crystal  space group  system  measured  functional  result
beta-cristobalite-type germania  I-42d  temperature: 300  GeO2 (P42/mnm): thermal conductivity 52.9 W/(m K) (film, 1100 nm, along c, 300 K, time-domain thermoreflectance)  r2SCAN meta-GGA  lattice thermal conductivity in its best direction at 300 K by the Boltzmann equation in r2SCAN 11.96 W/(m K); mean lattice thermal conductivity with one isotope of each element at 300 K by the Boltzmann equation in r2SCAN 10.78 W/(m K); share of the heat-carrying phonons' scattering that is by four-phonon collisions at 300 K by the Boltzmann equation in r2SCAN 40.6 %; free path beyond which half of the heat is carried at 300 K by the Boltzmann equation in r2SCAN 23.6 nm; lattice thermal conductivity along a at 300 K by the Boltzmann equation in r2SCAN 11.96 W/(m K); lattice thermal conductivity along b at 300 K by the Boltzmann equation in r2SCAN 11.96 W/(m K)
MgAl3(NO2)F12  R-3m  -  -  r²SCAN+rVV10  shear modulus 47 GPa; Young's modulus 115 GPa
zinc-blende lithium chloride  -  -  LiCl (phase not stated): bulk modulus 31.5 GPa (295 K, cubic, from single-crystal elastic constants)  r2SCAN meta-GGA  bulk modulus 26 GPa
CsSn3BiSb2  Pnma  -  -  HSE06 hybrid DFT  volume 39.4 Å³/atom
PtGe2  Pnnm  -  -  r2SCAN meta-GGA  energy of formation -0.32 eV/atom
Sr2Bi2CuTi3O12  C2  -  -  r2SCAN meta-GGA  shear modulus 40 GPa; Young's modulus 108 GPa
MgHf3CN3  Pm-3m  -  -  r2SCAN meta-GGA  width of the clear window above the lowest plasmon 0.00 eV; width of the hyperbolic range of photon energy 0.00 eV; chroma C* 13; lightness L* 46; redness a* 8; yellowness b* -9
strontium zirconium selenide (SrZrSe3)  Pnma  -  -  r²SCAN+rVV10  bulk modulus 53 GPa
Na2N  Immm  -  -  optB86b-vdW  density 1.36 g/cm³; energy above competing phases 75 meV/atom; states at Fermi level 0.44 per eV per atom
Ni5O8  P6_3mc  -  -  r²SCAN+U  shear modulus 36 GPa; Young's modulus 100 GPa
Ag2Te5  R-3m  -  -  vdW-DF-cx  density 7.59 g/cm³; energy above competing phases 23 meV/atom; states at Fermi level 0.61 per eV per atom
cuprous aluminate (CuAlO2)  P6_3/mmc  -  CuAlO2 (delafossite, R-3m): thermal conductivity 3.5 W/(m K) (298 K, bulk material)  Boltzmann equation in r²SCAN  share of the lattice thermal conductivity that is tunnelling between modes at 300 K by the Boltzmann equation in r2SCAN 5.14 %; ratio of the best direction's lattice thermal conductivity to the worst's at 300 K by the Boltzmann equation in r2SCAN 1.62; lattice thermal conductivity in r2SCAN at 300 K in the worst direction 53.2 W/(m K); mean width of the phonons, as a share of their frequency, at 300 K by the Boltzmann equation in r2SCAN 1.99 %; mean lattice thermal conductivity at 300 K by the Boltzmann equation in r2SCAN 64.16 W/(m K)